{"compound": "CrXeF6", "space_group": "P21/c", "method": "r2SCAN+U+rVV10", "density [g/cm³]": 3.79, "energy above competing phases [meV/atom]": 3}
{"compound": "KAgPdBr6", "space_group": "R3", "method": "r2SCAN+rVV10", "volume [Å³ per atom]": 27.3}
{"compound": "NaMnGeF7", "space_group": "Pnn2", "method": "r2SCAN", "density [g/cm³]": 3.71, "energy above competing phases [meV/atom]": 46, "cohesive energy [eV/atom]": 4.25}
{"compound": "YMnCo4", "space_group": "P63mc", "method": "r2SCAN", "formation energy [eV per atom]": -0.12}
{"compound": "K2Sr(CO3)2", "space_group": "R-3m", "method": "r2SCAN+rVV10", "magnetic moment [μB per atom]": 0.00}
{"compound": "RbK3Cl4", "space_group": "Im-3m", "method": "DD-RSH-CAM with spin-orbit coupling", "theoretical excess of the least direct gap over the band gap by DD-RSH-CAM [eV]": 0.00}
{"compound": "Mn4As2N", "space_group": "I4/mmm", "method": "the learned potential PET-OMATPES, at its own relaxed structure and not DFT's", "volume in a learned potential, at its own relaxed structure [Å³ per atom]": 15.10, "formation energy in a learned potential, at its own relaxed structures [eV per atom]": -0.440, "energy above rivals in a learned potential, at its own relaxed structures [meV per atom]": 60}
{"compound": "CsLuZnTe3", "space_group": "Cmcm", "method": "r2SCAN", "magnetic moment [μB per atom]": 0.00}
{"compound": "Zr5Pb2C3", "space_group": "R-3m", "method": "r2SCAN", "shear modulus [GPa]": 89, "Young's modulus [GPa]": 220}
{"compound": "ScTiO3", "space_group": "R-3", "method": "r2SCAN", "remark": "the magnetic order is undecided", "largest atomic moment [μB]": 0.61, "magnetisation [T]": 0.21, "lead of parallel spins over the best other order [meV per magnetic atom]": 1}
{"compound": "Cs3BaMg2Bi3", "space_group": "Pmmn", "method": "r2SCAN+rVV10", "density [g/cm³]": 5.21, "energy above competing phases [meV/atom]": 57, "cohesive energy [eV/atom]": 2.44}
{"compound": "InAlO3", "space_group": "C2/m", "method": "PBE", "density [g/cm³]": 5.17, "energy above competing phases [meV/atom]": 31, "cohesive energy [eV/atom]": 5.26}
{"compound": "Mn2NH2", "space_group": "C2/m", "method": "r2SCAN", "density [g/cm³]": 5.22, "cohesive energy [eV/atom]": 3.40, "states at Fermi level [per eV per atom]": 0.093}
{"compound": "Hf2IrGe", "space_group": "Pmn21", "method": "r2SCAN", "theoretical band gap [eV]": 0.00}
{"compound": "Zn2GeSe4", "space_group": "I-42m", "method": "r2SCAN+rVV10", "magnetic moment [μB per atom]": 0.00}
{"compound": "Ba2ScVO6", "space_group": "Fm-3m", "method": "derived from G0W0 with the Bethe-Salpeter equation (from r2SCAN)", "theoretical mismatch between the optical gap and 2.1 eV [eV]": 0.01}
{"compound": "CaPtSb", "space_group": "Pnma", "method": "r2SCAN", "magnetic moment [μB per atom]": 0.00}
{"compound": "PrMg2PdSi", "space_group": "I4/mmm", "method": "r2SCAN", "remark": "4f moments left out", "magnetic moment [μB per atom]": 0.05}
{"compound": "Na2La2(CN2)3(N3)2", "space_group": "C2/m", "method": "r2SCAN", "formation energy [eV per atom]": -0.57}
{"compound": "V2FeBeP2", "space_group": "Pccm", "method": "r2SCAN+rVV10", "theoretical band gap [eV]": 0.00}
{"compound": "CoRh3C", "space_group": "Pm-3m", "method": "r2SCAN", "volume [Å³ per atom]": 12.7}
{"compound": "NaTlSe2", "space_group": "I-42d", "method": "PBE", "volume [Å³ per atom]": 33.5}
{"compound": "LuNi2B2", "space_group": "I4/mmm", "system": "no spin", "method": "r2SCAN", "shear modulus [GPa]": 103, "Young's modulus [GPa]": 263}
{"compound": "CrSeCl", "space_group": "P3m1", "method": "PBE", "largest atomic moment [μB]": 2.86, "magnetisation [T]": 0.46, "lead of parallel spins over the best other order [meV per magnetic atom]": 0.1}
{"compound": "ZrNCl", "space_group": "R-3m", "method": "r2SCAN+D3", "formation energy [eV per atom]": -2.17}
{"compound": "K2NaVF6", "space_group": "Fm-3m", "method": "r2SCAN+U", "energy to give off F2 [eV per molecule]": 9.43, "mass that the first step gives off as F2 [%]": 7.1}
{"compound": "CdGeN2", "space_group": "I-42d", "method": "PBEsol", "theoretical band gap [eV]": 0.82}
{"compound": "CsFe2O4", "space_group": "P-62c", "method": "r2SCAN", "volume [Å³ per atom]": 18.2}
{"compound": "AcTh2P2", "space_group": "I4/mmm", "method": "r2SCAN", "density [g/cm³]": 8.19, "cohesive energy [eV/atom]": 5.75, "states at Fermi level [per eV per atom]": 0.578}
{"compound": "o-P2O5", "method": "r2SCAN", "volume [Å³ per atom]": 12.7, "measured": "volume = 12.45 Å³/atom (diffraction)"}
{"compound": "Cs2Si2S5", "space_group": "I-42m", "method": "PBE", "formation energy [eV per atom]": -1.02}
{"compound": "AuVS2", "space_group": "R3m", "method": "r2SCAN", "density [g/cm³]": 7.07, "energy above competing phases [meV/atom]": 22, "cohesive energy [eV/atom]": 4.31, "states at Fermi level [per eV per atom]": 0.19}